DFT results

formula	symmetry	theory	bulk modulus B [GPa]	expt.
La2ZnPdO6	P21/c	r2SCAN	160	-
Ga3TiN4	Pm-3m	r2SCAN	236	-
LaIn2Br5	Pnma	r2SCAN	19	-
Th2Al3Si	Pmm2	r2SCAN	96	-
AuSn2P	R-3m	r2SCAN	78	-
orthorhombic lanthanum scandate	-	r2SCAN	167	-
Mg7Al22O40	Cm	r2SCAN	202	-
hexagonal cesium magnesium chloride	P63/mmc	r2SCAN	17	-
GeSi2S6	C2/c	r2SCAN	28	-
K2LiMnH6	P-3m1	r2SCAN	18	-
KCaAsO4	Cmcm	r2SCAN	72	-
TlCuMnS2	I-4m2	r2SCAN	43	-
AgZn2GaS4	I-4	r²SCAN+rVV10	78	-
CaWO4	P2/c	r2SCAN	84	CaWO4 (scheelite, I41/a): bulk modulus = 74 GPa (powder, ADXRD in diamond-anvil cell)
Ti2Ta3B6	Cmmm	r2SCAN	276	-
thortveitite-type Mg2As2O7	C2/m	r2SCAN	116	-
Ca2TaMoO6	P21/c	r²SCAN+U	174	-
Li3AgF6	R3	r2SCAN	60	-
RbFeTi3O8	Cm	r²SCAN+U	144	-
infinite-layer CaCuO2	-	r2SCAN	137	bulk modulus = 96 GPa
CaLa2H8	Immm	r2SCAN	66	-
NaLiZnS2	P3m1	r2SCAN	45	-
Li4ZnN2	R-3m	r2SCAN	70	-
BaRh2Ge4S6	Pbca	r²SCAN+rVV10	84	-